{"formula": "scheelite-type strontium molybdate", "sg": "I41/a", "case": "hydrogen dopant on an oxygen site (H_O), 12.5% H", "xc": "HSE06 hybrid DFT", "calculated widest DOS gap near the Fermi level EF [eV]": 2.845, "calculated HOMO-LUMO gap [eV]": 2.321, "cell spin magnetic moment [μ_B]": 1}
{"formula": "Ga5BAs6", "sg": "P1", "xc": "HSE06 hybrid DFT", "calculated widest DOS gap near the Fermi level EF [eV]": 0.881, "calculated HOMO-LUMO gap [eV]": 0.881}
{"formula": "SnBi2SrO6", "sg": "R3", "case": "neutral bismuth vacancy defect (Vac_Bi) (site 1 of 2), 30-atom cell", "xc": "DD-RSH-CAM", "calculated widest DOS gap near the Fermi level EF [eV]": 1.388, "calculated HOMO-LUMO gap [eV]": 1.322, "max. atomic spin moment ms [μ_B]": 0.147}
{"formula": "MgNb2O6", "sg": "P21/c", "expt.": "MgNb2O6 (Pbcn): optical gap 4.2 eV (single crystal, 15 K, optical absorption edge)", "xc": "HSE06 hybrid DFT", "calculated widest DOS gap near the Fermi level EF [eV]": 4.487, "calculated HOMO-LUMO gap [eV]": 4.487}
{"formula": "Li3TaO4 (lithium orthotantalate)", "sg": "I-43m", "case": "neutral oxygen vacancy defect (Vac_O) (next to 5 Li and 1 Ta), 32-atom cell", "expt.": "undoped Li3TaO4 (alloy, Fm-3m): band gap 4.65 eV", "xc": "HSE06 hybrid DFT", "calculated widest DOS gap near the Fermi level EF [eV]": 3.775, "calculated HOMO-LUMO gap [eV]": 1.930}
{"formula": "Pb3Mg2S3Se2", "sg": "Cm", "case": "neutral sulfur vacancy defect (Vac_S) (site 1 of 3), 30-atom cell", "xc": "DD-r2SCANH", "calculated widest DOS gap near the Fermi level EF [eV]": 0.825, "calculated HOMO-LUMO gap [eV]": 0.825}
{"formula": "FePdCl4", "sg": "I-4", "case": "neutral iron on the palladium site (Fe_Pd), 24-atom cell", "xc": "HSE06 hybrid DFT", "remark": "doubtful: the result may owe much to the strain of another method's geometry", "calculated widest DOS gap near the Fermi level EF [eV]": 1.486, "calculated HOMO-LUMO gap [eV]": 1.486}
{"formula": "HP2-silicon disulfide", "sg": "P21/c", "xc": "HSE06 hybrid DFT", "calculated widest DOS gap near the Fermi level EF [eV]": 3.889, "calculated HOMO-LUMO gap [eV]": 3.889}